Calculated properties

crystal; symmetry; system; functional; remark; result; measured
triiron tetraselenide; C2/m, No. 12; -; WC; -; magnetic moment 0.54 μB/atom; saturation moment per atom = 0.1286 μB (powder, experimental value quoted from Lambert-Andron 1969)
Sr2RuO2S2; I4/mmm, No. 139; (110) in-plane biaxial strain of -0.75%; PBEsol; -; strain normal to the (110) plane 0.279 %; -
AuSbZr2O6; P4/mmm, No. 123; -; SevenNet-0 (machine-learned potential); -; formation energy -1.91 eV/atom; -
In3AlO6; R3, No. 146; -; MACE-MPA-0+D3(BJ) (machine-learned potential); without LO-TO splitting; highest zone-center phonon 626 cm-1; -
Fe4PbSi3; R3, No. 146; -; PET-OMat-S (machine-learned potential); -; elastic constant C44 52.79 GPa; -
CaMnBi2; P4/nmm, No. 129; under +4.5% shear between [110] and [001]; PBEsol; not the ground state; magnetic moment 0.94 μB/atom; -
Fe3CoNi8; P2/m, No. 10; -; EAM (force field); -; "shear modulus (Hill average) 68.24 GPa; Young's modulus (Hill average) 179.2 GPa"; -
Ga2PSb; P-4m2, No. 115; 33% unlike-species pairs, P-4m2 ordering; WC; doubtful: it includes the strain energy of another functional's geometry; formation energy -0.20 eV/atom; -
Hf2ZrGeO8; Pmm2, No. 25; -; PBEsol; -; formation energy -2.98 eV/atom; -
MgZn2Se3; P3m1; -; HSE06@PBE; -; calculated band gap 2.55 eV; -
LaBi2FeO6; R3; -; PET-OMat-S (machine-learned potential); without LO-TO splitting; highest zone-center phonon 554 cm-1; -
Sn3N4; P31c; -; PET-MAD-S 1.6+D3(BJ) (machine-learned potential); -; "elastic constant C44 43.40 GPa; Poisson's ratio (Hill average) 0.328; Vickers hardness (empirical estimate) 6.945 GPa; longitudinal speed of sound in a polycrystal 5.567 km/s; transverse speed of sound in a polycrystal 2.815 km/s; elastic Debye temperature 366.5 K"; Sn3N4 (γ, spinel, Fd-3m): Vickers hardness = 11 GPa
TiTa2AlCo8; P3m1, No. 156; -; rev-vdW-DF2; -; magnetic moment 0.25 μB/atom; -
3R-copper indium oxide; -; (10-10) in-plane biaxial strain of -1%; PBEsol; -; lowest optical phonon at the zone centre (negative if imaginary) 122.4 cm⁻¹; -
CuSnO2; -; two-dimensional crystal, uniaxial strain εxx = +2%, x ∥ shortest lattice vector; PBE+D3(BJ)+U; -; uniaxial stress, positive in tension 1.006 N/m; -
Mn3Sn; P63/mmc; no spin; PBE; -; "density of states within about 0.2 eV of the Fermi level 2.613 states/eV per atom; energy relative to the ferromagnetic start 277.5 meV per Mn atom"; -